compound, space group, system, theory, remark, result, expt.
(001) Ba1 N5 W4 surface, P4/mmm, -, r2SCAN+rVV10, -, surface energy per unit area 1.4 J/m², -
Pt2 Re2 Ta5, I4/mmm, -, DFT-r2SCAN, -, incompressibility 262 GPa, -
CdHAsTeO6, P21, -, vdW-DF-cx, -, heat of formation -1.2 eV/atom, -
Fe2 Gd1 O6 Y1, Pmc2₁, -, DFT-HSE06, -, volume per atom 11 A^3/atom, -
(001) Eu4 O7 W1 surface, P2₁, -, RPBE, -, RPBE ΔE_ads(*H) 0.48 eV, -
(0001) C4 In1 Sb1 Ta4 Zr2 surface, P3m1, -, DFT-r2SCAN, -, surface energy per unit area 0.2 J/m², -
LaMgZnTaO6, P42/n, -, "r2SCAN+U, scaled to measurement", -, Eem(Mn²⁺) from r²SCAN+U 2.46 eV, -
(302) Al3 Ge2 Pt6 Si1 surface, P2₁, -, DFT-PBEsol, -, surface energy per unit area 1.6 J/m², -
iron(III) vanadate-II, -, -, r2SCAN+U, -, energy to create one oxygen vacancy on a crystal facet 2.54 eV, -
YB3O6, P-1, -, r2SCAN+rVV10, -, volume per atom 10 A^3/atom, -
CuBS2, I-42d, "(110) surface, against: water", r2SCAN+rVV10, -, depth of the valence band maximum below the vacuum level in semilocal DFT 5.33 eV; semilocal electron affinity χ = E_vac − EC 3.43 eV, -
beta-germanium(IV) nitride, -, -, DFT-r2SCAN, -, ρ_calc 5.23 g/cm³; energy relative to competing phases -129 meV atom⁻¹; cohesive energy Ec 4.52 eV/atom, "Ge3N4 (rhombohedral, R-3): density = 5.25 g/cm³ (pycnometry)"
CsRbGdLuO4, Pmma, -, r2SCAN+rVV10, -, heat of formation -2.9 eV/atom, -
(011̄2) beryllium carbonate surface, P3₁21, -, r2SCAN+rVV10, -, depth of the valence band maximum below the vacuum level in semilocal DFT 8.21 eV; semilocal electron affinity χ = E_vac − EC 1.55 eV, -
B20 NiSi, P213, -, DFT-r2SCAN, -, incompressibility 204 GPa, "bulk modulus = 161 GPa (powder, diamond anvil cell XRD at room temperature)"
Ga1 In1 Pt1 Yb1, Pnma, -, DFT-r2SCAN, -, ρ_calc 11.31 g/cm³; cohesive energy Ec 4.11 eV/atom; Fermi-level density of states 0.83 per eV per atom, -
Co2 Na1 O4, P2₁/m, -, r2SCAN+U+rVV10, -, net magnetization 0.0 μB per atom, -
(100) Ag3 S4 Ta1 surface, P4̄3m, -, DFT-r2SCAN, may be polar, surface energy per unit area 0.5 J/m², -
(0001) Au2 N1 Zr2 surface, R3̄m, -, DFT-r2SCAN, "on (0001), O next to Au, H to Au and Zr", r2SCAN energy of H₂O fragments coadsorbed on neighboring sites 0.56 eV, -
TmRh2Ge2, I4/mmm, (001) surface, DFT-r2SCAN, "on the Tm side of (001), nearest to Tm", r2SCAN energy of CH₄ fragments coadsorbed on neighboring sites 0.49 eV, -
Na2Mg2Zr4Ru3, I4/mmm, -, DFT-r2SCAN, the magnetic order is undecided, maximum magnetic moment on an individual atom 0.35 Bohr magnetons; magnetization 0.00 T; absolute value of the spin polarization at EF 0.00 %; magnetic energy difference ΔE = E_other − EFM (lowest-energy other order) -3 meV per magnetic atom, -
Ga1 S3 Sr1 Y3, Pm3̄m, -, DFT-r2SCAN, -, net magnetization 0.0 μB per atom, -
Co3 Ni2 Pd1, C2/m, -, DFT-r2SCAN, -, volume per atom 11 A^3/atom, -
O5 Tl4 W1, I4, -, r2SCAN+U, -, heat of formation -1.4 eV/atom, -